Within mBJ, monoclinic ZrO2 (P21/c) (-2.25% biaxial (010) strain at constant perpendicular cell length) is found to have a theoretical smallest direct gap of 5.041 eV. Experiment gives unstrained ZrO2 (monoclinic, P21/c) a smallest direct gap of 5.3 eV (electron energy loss spectroscopy).

Cd2SSe (P3m1) (at 1.5 GPa) was studied in SevenNet-l3i5 (machine-learned potential), where its lowest optical phonon at the zone centre (negative if imaginary) equals 35.42 cm⁻¹.

Within DFT (PBE), hexagonal Gd2O3 (P-3m1) (-3% uniaxial strain along [11-20], other dimensions held) is found to have a magnetic moment of 2.80 μB/atom.

A two-dimensional structure of Bi2Te2S (+2.4% uniaxial strain along the shortest lattice vector) was studied in PET-OMat-S (machine-learned potential), where its energy relative to the unstrained cell equals 3.097 meV/atom and its uniaxial stress, positive in tension equals 1.252 N/m.

Sn6SSe2Te3 (C2/m) was studied in DFT-LDA, where its volume equals 27.5 Å³/atom.

Hf2ZrSiO8 (I-42m) (in the unit cell of Hf2ZrTiO8) was studied in DFT (PBEsol), where its mean distance to the nearest neighbour equals 1.895 Å and its mean distance from the Si site to its 4 nearest neighbours equals 1.681 Å.

Sr3YVO6 (C2/c) was studied in PBE+U, where its volume equals 14.8 Å³/atom.

ordered Mg0.75Zn0.25O (P4/mmm) (-3% strain applied along the [001] axis) was studied in DFT-LDA, where its energy relative to the unstrained cell equals 7.901 meV/atom and its uniaxial stress, positive in tension equals -9.308 GPa.

Ge2SSe (R-3m) was studied in DFT (PBEsol) (remark: without LO-TO splitting), where its highest zone-center phonon equals 198 cm-1.

Within PW91, rock-salt GaN (Fm-3m) (+1.6% uniaxial strain along [111]) (remark: doubtful: the gap is so narrow that the bands may be inverted) is found to have an electron effective mass of 0.21 m_e. In the lab, unstrained GaN (wurtzite) shows an electron mass of 0.2 m_e (Gamma valley).

Within r2SCAN meta-GGA, Pt2Ge (Pnma) is found to have a volume of 15.7 Å³/atom.

Within RPBE, KTlAl2F8 (Cmmm) is found to have a hole mass (harmonic mean over directions) of 1.520 m_e.